C4H8N4O2 (P-1): theory against experiment

Volume
- calculated, r2SCAN+rVV10: 8.51 Å³/atom
- experiment: 8.91 Å³/atom (100 K, diffraction)